Calculated properties

Within GGA-PBEsol, Al5BN6 (P31m) (remark: doubtful) is found to have a conduction-band effective mass of 0.34 m_0. CsCl-type RbI (Pm-3m) was studied in DFT-LDA, where its conduction-band effective mass equals 0.26 m_0. In the lab, RbI (Fm-3m) shows an electron mass of 0.365 mₑ (the bare band mass, the polaron's being 0.72). hieratite (K2SiF6) was studied in r²SCAN, where its conduction-band effective mass equals 0.56 m_0. rhombohedral CaCdC2O6 (R-3) was studied in MS2, where its conduction-band effective mass equals 0.80 m_0. Within GGA-PBEsol, 3C-SiC (+3.6% shear, axes [001] and [110]) (remark: doubtful) is found to have a conduction-band effective mass of 0.29 m_0. As measured, unstrained SiC (3C, F-43m) has an electron mass of 0.32 m_e (conductivity). tetragonal ordered Mg0.25Zn0.75Se (I-42m) was studied in GGA-PBE, where its conduction-band effective mass equals 0.11 m_0. Within GGA-PBEsol, SnSi3 (P-4m2) (+1.5% biaxial strain in the (001) plane) (remark: doubtful: the gap is so narrow that the bands may be inverted) is found to have a conduction-band effective mass of 0.24 m_0. cubic InB3N4 (P-43m) (biaxially strained by +0.75% in the (001) plane) was studied in GGA-PBEsol, where its conduction-band effective mass equals 0.98 m_0. trigonal InBPSb (P3m1) was studied in rSCAN, where its conduction-band effective mass equals 0.27 m_0. trigonal ScAlP2 (P3m1) was studied in r²SCAN, where its conduction-band effective mass equals 0.77 m_0. Within PBE+D3(BJ), alpha-CaF2 (8 GPa) is found to have a conduction-band effective mass of 0.56 m_0. Within PBEsol+D3, InAl2P2As (I-4m2) (remark: doubtful) is found to have a conduction-band effective mass of 0.32 m_0.